Computed values

Within r2SCAN+D3(BJ), C8H6O4S2W in P-1 (at 3 GPa) (remark: doubtful: the cell isn't fully relaxed) is found to have a theoretical energy gap of 1.69 eV.
Within TM, tetragonal AlPu in P4/mmm, No. 123 (remark: doubtful: it includes the strain energy of another functional's geometry) is found to have a formation energy from the elements of -0.38 eV/atom.
tetragonal ReCuO₄ in I4₁cd, No. 110 was studied in r2SCAN (remark: doubtful), where its electron effective mass equals 6.01 m0.
Zr4PbSiN2 in P2/m (on the lattice of Ti4PbSiN2) was studied in HSE06, where its mean density of states in a window of roughly ±0.2 eV centred on EF equals 0.321 states/eV per atom.
Fe7Co2 in P-3m1 (+1.5% biaxial strain in the (0001) plane, other dimensions held) was studied in PBEsol, where its mean density of states in a window of roughly ±0.2 eV centred on EF equals 0.576 states/eV per atom, its spin polarization around the Fermi energy equals 2.69 %, its maximum site-projected spin moment equals 2.584 μ_B and its average in-plane normal stress (+ tensile, − compressive) equals 7.111 GPa.
orthorhombic Mg₄Cd₄Se₇Te in Pmm2, No. 25 was studied in r2SCAN (remark: doubtful: it includes the strain energy of another functional's geometry), where its formation energy from the elements equals -1.06 eV/atom.
cubic Co₂P in Fm-3m, No. 225 was studied in LDA, where its mean density of states in a window of roughly ±0.4 eV centred on EF equals 0.719 states/eV per atom, its VRH shear modulus G equals 124.3 GPa, its isotropic Young's modulus in the Voigt–Reuss–Hill (VRH) scheme equals 321.9 GPa, its highest Γ-point phonon frequency of the simulation cell equals 452.5 cm⁻¹, its polycrystalline Poisson's ratio ν (Hill average) equals 0.295 and its longitudinal wave speed cL in a polycrystal equals 7.478 km s⁻¹.
Na8Mo2N4SO3 in P1 (at 5 GPa) was studied in r2SCAN (remark: doubtful), where its direction-averaged hole mass mh (harmonic mean) equals 5.520 m0.
rhombohedral SnCr₂NiO₆ in R3, No. 146 ((11-20) in-plane biaxial strain of -0.75%) was studied in PBEsol, where its maximum site-projected spin moment equals 2.788 μ_B, its total energy per atom referenced to zero strain equals 1.280 meV per atom and its average in-plane normal stress (+ tensile, − compressive) equals -2.394 GPa.
Within r2SCAN, orthorhombic IrTi₅ in Cmmm, No. 65 is found to have a V/N of 16.0 Å³ per atom.
Within HSE06, MgCd3O4 in Pmmm is found to have a theoretical energy gap of 1.26 eV.
Within MS-B86bl, tetragonal Ag₄PdCa₅ in P4/mmm, No. 123 (uniaxial strain ε = +0.5% along [100]) is found to have a theoretical energy gap of 0.00 eV.
Within PBEsol, tetragonal HgBaAsF in P4/nmm, No. 129 is found to have a V/N of 22.7 Å³ per atom.
Within PET-MAD-S 1.6 (machine-learned potential), rhombohedral TiZnCl₆ in R-3, No. 148 is found to have a V/N of 21.9 Å³ per atom.
Within MACE-MPA-0 (machine-learned potential), orthorhombic Ag₂BeGeSe₄ in Aem2, No. 39 is found to have a VRH shear modulus G of 11.91 GPa, an isotropic Young's modulus in the Voigt–Reuss–Hill (VRH) scheme of 32.88 GPa, a highest Γ-point phonon frequency of the simulation cell of 516.6 cm⁻¹, an energy relative to the I-4 ordering of 66.59 meV per atom, a polycrystalline Poisson's ratio ν (Hill average) of 0.381 and a longitudinal wave speed cL in a polycrystal of 3.415 km s⁻¹.
rhombohedral Cu₃Ni₅ in R-3m, No. 166 was studied in MVS, where its mean density of states in a window of roughly ±0.2 eV centred on EF equals 1.182 states/eV per atom and its maximum site-projected spin moment equals 0.654 μ_B.
Within HSE06, AgSbSe in Pnma (-1.6% uniaxial strain along [001]) is found to have a longest Sb bond length in the first coordination shell of 2.886 Å.
Within TPSSh, Co8P8Te5Se3 in P1 (-1% biaxial strain in the (001) plane) is found to have a theoretical Eg^dir of 1.290 eV.
triclinic C₄H₈N₂O₂Se in P-1, No. 2 (uniaxial strain ε = -1.5% along [010]) was studied in r2SCAN+D3(BJ) (remark: doubtful), where its direction-averaged hole mass mh (harmonic mean) equals 3.549 m0.
Within PBEsol, trigonal InSnAu₂Co in P3m1, No. 156 (AFM, alternating (0001) planes) is found to have a net magnetization of 0.00 Bohr magnetons per atom.
cubic TaHf in Pm-3m, No. 221 ((001) in-plane biaxial strain of -1.5%) was studied in PET-OMAD-S (machine-learned potential), where its V/N equals 19.3 Å³ per atom.
Within PBEsol+DMFT, tetragonal Ni₆CrSb in P4/mmm, No. 123 (+1.6% strain along [110], no Poisson relaxation) is found to have a long-time d-shell moment in the paramagnet (maximum over sites) of 2.643 μ_B and a max. d-shell μ_inst of 3.145 μ_B.
Experiment gives Sb2S3 (Pnma) at ambient pressure a volume of 24.36 Å³/atom (diffraction). Within HSE06, rhombohedral Sb₂S₃ in R-3c, No. 167 (at 1 gigapascals) is found to have a V/N of 27.2 Å³ per atom.
Within HSE06, cubic In₂Fe₆N in Fm-3m, No. 225 is found to have a spin polarization around the Fermi energy of 2.49 % and a maximum site-projected spin moment of 2.843 μ_B.
Within rev-vdW-DF2, orthorhombic W₃MoTe₈ in Imm2, No. 44 ((010) in-plane biaxial strain of +1%) is found to have a total energy per atom referenced to zero strain of 2.299 meV per atom and an average in-plane normal stress (+ tensile, − compressive) of 1.478 GPa.
tetragonal GaBN₂ in P-4m2, No. 115 was studied in SCAN+rVV10, where its direction-averaged hole mass mh (harmonic mean) equals 0.529 m0.
SnHg3S4 in P-43m was studied in BLYP, where its V/N equals 30.7 Å³ per atom.
Measurements on CuAgS (Pmc21) find a volume of 17.63 Å³/atom (120 K, diffraction). orthorhombic CuAgS in Pnma, No. 62 was studied in MACE-MPA-0 (machine-learned potential) (remark: doubtful: it relaxed to a cell whose proportions differ from the given one's by over 8%), where its V/N equals 19.6 Å³ per atom.
Measurements on TeI (α, P-1) find a band gap of 1.3 eV (single crystal, electrical conductivity vs temperature). triclinic TeI in P-1, No. 2 was studied in GW (G0W0 from PBE), where its theoretical Eg^dir equals 1.565 eV.
orthorhombic PdTa₃ in Cmmm, No. 65 (at 4 gigapascals) was studied in rev-vdW-DF2, where its mean density of states in a window of roughly ±0.2 eV centred on EF equals 0.943 states/eV per atom and its mean Fermi velocity ⟨vF⟩ equals 4.059 10⁵ m/s.
Within PBEsol, orthorhombic Au₅PtPdFe in Pmm2, No. 25 (remark: not the ground state) is found to have a formation energy from the elements of 0.06 eV/atom.
CaAg6Pb2 in P4/mmm was studied in MACE-MPA-0 (machine-learned potential), where its bulk modulus B equals 46 GPa.